First-principles data

With r²SCANh, we obtain for rhombohedral AgAsO3 (R-3, rhombohedral) a volume of 11.8 Å³/atom. Experiment gives AgAsO3 (Pca21) a volume of 13.57 Å³/atom (diffraction).
With r²SCAN+rVV10, we obtain for Tl2CrBr4 (Cmce) a density of 5.91 g/cm³, an energy above competing phases of 21 meV/atom and a cohesive energy of 3.01 eV/atom.
Calculations on SrSnO3 (Imma) with r²SCANh yield an energy of formation of -2.48 eV/atom.
Calculations on orthorhombic Gd6Ir2Al (Immm, orthorhombic) with r2SCAN yield an energy of formation of -0.56 eV/atom.
Calculations on tetragonal Li2BeO2 (I-42d, tetragonal) with r2SCAN yield an energy of formation of -2.39 eV/atom.
Calculations on cubic Ba2GaNbO6 (Fm-3m, cubic) with r2SCAN yield a volume of 13.1 Å³/atom.
Calculations on tetragonal V2(PO4)2F3 (I4mm, tetragonal) with r²SCAN+U yield an energy of formation of -2.51 eV/atom.
With HSE06, we obtain for BaHI (P4/nmm) a calculated band gap of 3.58 eV.
With r²SCAN+rVV10, we obtain for cubic HgXe (Pm-3m, cubic) an energy of formation of 0.13 eV/atom.
Calculations on orthorhombic BaCuScS3 (Cmcm, orthorhombic) with HSEsol yield a volume of 20.6 Å³/atom.
Calculations on Tl3Zn2F7 (Cmmm) with HSE06 yield a calculated least direct gap of 4.49 eV.
Calculations on rhombohedral BFO with r²SCAN+U yield a calculated least direct gap of 2.69 eV.
Calculations on PtTa2S6 (C2/m) with r2SCAN yield an energy of formation of -0.99 eV/atom.
With the learned potential PET-OMATPES, at its own relaxed structure and not DFT's, we obtain for orthorhombic CoScO2F (Pnma, orthorhombic) a volume in a learned potential, at its own relaxed structure of 11.14 Å³ per atom, a formation energy in a learned potential, at its own relaxed structures of -2.751 eV per atom and an energy above rivals in a learned potential, at its own relaxed structures of 151 meV per atom.
Calculations on tetragonal Tl2BiTe (I4/mcm, tetragonal) with r2SCAN yield a volume of 32.7 Å³/atom.
With r²SCAN+rVV10, we obtain for rhombohedral LiRhZr2S6 (R-3, rhombohedral) an energy of formation of -1.43 eV/atom.
Calculations on hexagonal LuCo4B (P6/mmm, hexagonal) (ISPIN = 1) with r2SCAN yield an energy of formation of -0.10 eV/atom.
With r2SCAN, we obtain for TlAuF6 (R-3m) a net moment of 0.00 μB/atom.
With r²SCAN+rVV10, we obtain for cubic Cs2NiSnBr6 (Fm-3m, cubic) an energy of formation of -1.30 eV/atom.
Calculations on triclinic BaPt2O4 (P-1, triclinic) with a learned potential, which relaxed it where DFT didn't yield a volume, as a learned potential alone relaxes it of 15.05 Å³ per atom, a formation energy, as a learned potential alone relaxes it of -1.196 eV per atom and an energy above rivals, as a learned potential alone relaxes it of 191 meV per atom.
Calculations on orthorhombic ScMn9Si6 (Amm2, orthorhombic) with r2SCAN yield a largest atomic moment of 3.44 μB, a magnetisation of 1.34 T, a size of the spin polarisation at Fermi level of 16 % and a lead of parallel spins over the best other order of 18 meV per magnetic atom.
With r²SCAN+rVV10, we obtain for orthorhombic Sr2Mn2SbAs3 (Imm2, orthorhombic) a calculated band gap of 0.12 eV.
With r2SCAN, we obtain for trigonal TiMo2N2 (P-3m1, trigonal) (ISPIN = 1) an energy of formation of -0.96 eV/atom.
Calculations on tetragonal SrBe(CN2)2 (I4/mcm, tetragonal) with r2SCAN yield a calculated band gap of 3.08 eV.